Calculated properties

Crystal	Space group	Case	Functional	Remark	Result	experiment
MnS<sub>6</sub>F<sub>2</sub>	C2/m, No. 12	-1.2% isotropic strain within the (010) plane	HSE06	-	magnetic moment 0.56 μB per atom	-
Hf<sub>2</sub>CBi	P6<sub>3</sub>/mmc, No. 194	-	WC	-	density of states within about 0.2 eV of the Fermi level 0.446 states/eV per atom	-
Pt<sub>3</sub>LaGe	P4mm, No. 99	-	PBEsol	-	lowest optical phonon at the zone centre (negative if imaginary) 58.86 cm⁻¹	-
NbTiCr<sub>2</sub>N<sub>4</sub>	P2/m, No. 10	FM configuration	PBEsol	-	lattice constant a 4.954 Å; lattice constant b 3.012 Å; lattice constant c 5.231 Å; density 6.828 g/cm³; mean distance to the nearest neighbour 2.066 Å	-
CuHSe	Ama2, No. 40	-	PET-OMAD-S (machine-learned potential)	without LO-TO splitting	highest zone-center phonon 2023 cm⁻¹	-
SiSe2	I4/mcm	-	rev-vdW-DF2	-	volume 30.2 Å³ per atom	SiSe2 (Ibam): volume = 28.25 Å³/atom (diffraction)
VAs	I4<sub>1</sub>md, No. 109	-	PBEsol	-	elastic constant C44 103.4 GPa; Poisson's ratio (Hill average) 0.256; longitudinal speed of sound in a polycrystal 6.410 km/s; transverse speed of sound in a polycrystal 3.669 km/s; elastic Debye temperature 496.6 K	-
Pb<sub>9</sub>Sn<sub>2</sub>Si<sub>5</sub>	R3m, No. 160	-	BEEF-vdW	doubtful	density of states within about 0.4 eV of the Fermi level 0.481 states/eV per atom	-